DFT results

Task: estimate the HSE06@PBE result for Al2InGa3As2N4 [P1].
Answer: theoretical bandgap 2.14 eV

Q: What does mBJ give for a C-on-N substitution (C_N) (site 1 of 4) in α-germanium(IV) nitride (substituted fraction x = 1/16)?
A: The total spin moment ms of the cell is 1 Bohr magnetons and the maximum spin magnetic moment on a single atom is 0.438 Bohr magnetons.

Q: What does DFT (PBEsol) give for a Br-on-S substitution (Br_S) (site 1 of 2) in Sc2S3 (scandium sesquisulfide) [C2/m] (substituted fraction x = 1/18)?
A: The a-axis lattice constant is 6.305 Å, the lattice constant b is 10.94 Å, the c lattice constant is 6.293 Å, the ⟨d⟩ from the doped site to its 4 NNs is 2.766 Å and the volume change per atom is 0.131 %.

Task: estimate the DFT (PBE) result for the (111) surface of Ag [Fm-3m] (16.8 Å film).
Answer: workfunction 4.49 eV
In experiments on it, the work function is 4.62 eV (fcc, (111) face, 295 K, UPS secondary electron cut-off).